| compound | space group | case | functional | remark | result | observed |
|---|---|---|---|---|---|---|
| LaPdO2F | Pnma | - | r2SCAN meta-GGA | - | V/N 14.5 Å3/atom | - |
| PICl6 | P-42_1m | - | r2SCAN+D4 | - | principal EFG component V_zz at I 178.37 10²¹ V/m²; I quadrupolar asymmetry parameter η_Q 0.00; ¹²⁷I NQR frequency ν_2 (±3/2 ↔ ±5/2) 890.2 MHz | - |
| silver iron disulfide (AgFeS2) | I-42d | - | r2SCAN+rVV10 | - | enthalpy of formation -0.42 eV/atom | - |
| AlB | P6_3/mmc | - | r2SCAN+rVV10 | - | enthalpy of formation 0.01 eV/atom | - |
| Li2PrBr3 | R3m | - | PBEsol, quasi-harmonic to first order | - | orientationally averaged linear TEC α at T = 300 K (GGA-PBEsol) 32.2 ppm/°C; Grüneisen γ (PBEsol, 300 K) 1.93 | - |
| strontium tetrafluoroberyllate (SrBeF4) | P2_1/c | - | r2SCAN meta-GGA | - | total magnetic moment per atom 0.00 μB/atom | - |
| BaLaBiSeS3 | Pnma | - | r2SCAN meta-GGA | - | V/N 28.0 Å3/atom | - |
| potassium trifluoroberyllate (KBeF3) | Cmc2_1 | - | r2SCAN+rVV10 | - | total magnetic moment per atom 0.00 μB/atom | - |
| BaPd2Bi2 | P4/nmm | - | r2SCAN meta-GGA | - | signed spin polarisation of the current (majority +, minority −) 0.0 %; minimum directional plasma frequency 1.74 eV; maximum plasma frequency over all directions 4.51 eV; electron mean free path–resistivity product λρ_0 18.7 10⁻¹⁶ Ω m²; ρλ figure of merit along the optimum axis 13.7 10⁻¹⁶ Ω m²; (ρλ)_max (worst axis) 71.7 10⁻¹⁶ Ω m² | - |
| HgHfS3 | C2/m | - | r2SCAN+rVV10 | - | V/N 23.5 Å3/atom | - |
| Sr2LuNbO6 double perovskite | - | - | r2SCAN meta-GGA | - | lattice thermal conductivity along the most conductive direction at 300 K (BTE, r2SCAN) 3.15 W/(m·K); cutoff MFP giving half of the total lattice thermal conductivity at 300 K by the BTE with the r2SCAN meta-GGA 22.0 nm; lattice contribution to the thermal conductivity at 300 K (directional average, single isotope per element, r2SCAN + BTE) 3.04 W/(m·K); four-phonon (4ph) share of scattering among the phonons responsible for heat transport at 300 K from the Peierls–Boltzmann equation in r2SCAN 11 % | - |
| Na23Ba6B30 | P4mm | - | r2SCAN meta-GGA | the magnetic order is undecided | total magnetic moment per atom 0.01 μB/atom | - |
| Ca3CoScO6 | R-3c | - | r2SCAN meta-GGA | - | enthalpy of formation -2.98 eV/atom | - |
| LiCN2H | R3 | - | HSE06 hybrid DFT | - | theoretical energy gap 4.98 eV | - |
| MgNiAs | F-43m | - | r2SCAN meta-GGA | - | enthalpy of formation -0.45 eV/atom | - |
| TiTc2Si | Fm-3m | - | r2SCAN meta-GGA | - | theoretical density 8.22 g cm⁻³; E_compound − E_competing phases 110 meV atom⁻¹; cohesive energy E_c 6.06 eV/atom; N(E_F) 0.95 per eV per atom | - |
| CsHgSb | P63/mmc | - | GGA-PBEsol | - | enthalpy of formation -0.40 eV/atom | - |
| K2Ba2Pt | P6_3/mmc | wavelength: 633, thickness: 10 | r2SCAN, for the best-conducting or the mean polarisation | - | lowest plasmon energy for the most conductive or the average polarisation 2.31 eV | - |
| Mg5Sb2Te2 | P-3m1 | - | rev-vdW-DF2 | - | enthalpy of formation -0.58 eV/atom | - |
| BaCaBe4As4 | P-3m1 | - | r2SCAN+rVV10 | - | theoretical density 4.50 g cm⁻³; E_compound − E_competing phases 63 meV atom⁻¹; cohesive energy E_c 3.94 eV/atom | - |
| Zr4CuSi | I422 | - | GGA-PBEsol | - | logarithmically averaged phonon energy ħω_log 15.0 meV; defect-free London length λ_L 79 nm; intrinsic coherence length ξ_0 119 nm; relative spread of the superconducting gap Δ_k across the Fermi surface 37 %; λ_ep⟨(ħω)²⟩ 186 meV² | - |
| Ca3NH3 | Pm-3m | - | r2SCAN meta-GGA | - | enthalpy of formation -0.77 eV/atom | - |
| PdSn | Pm-3m | - | GGA-PBE | - | V/N 19.1 Å3/atom | PdSn (Pnma): volume = 18.74 Å³/atom (diffraction) |
| radium carbonate (RaCO3) | R3m | - | r2SCAN meta-GGA | - | static relative permittivity 7.7 | - |
| ThCoSi | P6_3/mmc | - | r2SCAN meta-GGA | - | V/N 19.3 Å3/atom | - |
| Th2(CN2)N2 | P63/mmc | - | r2SCAN meta-GGA | - | static relative permittivity 17.5 | - |
| LaBiNb2O8 | C2 | - | HSE06 hybrid DFT | - | theoretical energy gap 4.18 eV | - |
| NdRuSi3 | I4mm | - | GGA-PBEsol | - | direction-averaged CLTE (PBEsol, full QHA, T = 300 K) 9.2 ppm/°C | - |
| Na3YIn2O6 | C2/m | temperature: 300, carriers: electrons, doping: 19 | r2SCAN meta-GGA | - | AMSET-calculated n-type mobility at 300 K along the axis with the second-highest mobility 118 cm² V⁻¹ s⁻¹; ratio of POP to total scattering rate for electrons in the pristine crystal at T = 300 K 99 %; AMSET-calculated mobility at 300 K for an electron concentration of 10¹⁹ cm⁻³ 96 cm² V⁻¹ s⁻¹; electrical conductivity σ calculated with AMSET for 10¹⁹ cm⁻³ electron doping at 300 K 154 S/cm; maximum n-type thermoelectric figure of merit at 300 K for an assumed κ_L 0.09; CBM deformation potential E_def 3.6 eV | - |
| RbLiTeO3 | R3m | - | r2SCAN meta-GGA | - | V/N 19.1 Å3/atom | - |
| CsInCl4 | Pnma | - | r2SCAN+rVV10 | - | total magnetic moment per atom 0.00 μB/atom | - |
| RbNb3Sn2Bi2 | R-3m | - | r2SCAN meta-GGA | - | total magnetic moment per atom 0.00 μB/atom | - |